Simulation summary

beta-FeSO4 by r2SCAN0 => computed least direct gap 5.38 eV
K2Mo3O10 (space group C2/c) by BLYP => volume 18.8 Å³/atom [measured: volume = 16.02 Å³/atom (diffraction)]
monoclinic GaTe (space group C2/m) by PBE0 (remark: without LO-TO splitting) => highest zone-center phonon 286 cm-1 [measured: highest zone-centre phonon = 284 cm⁻¹ (Raman scattering)]
full-Heusler Ni2ZrSn by DFT (LDA) => lattice constant a 6.170 Å [measured: a = 6.276 Å (diffraction)]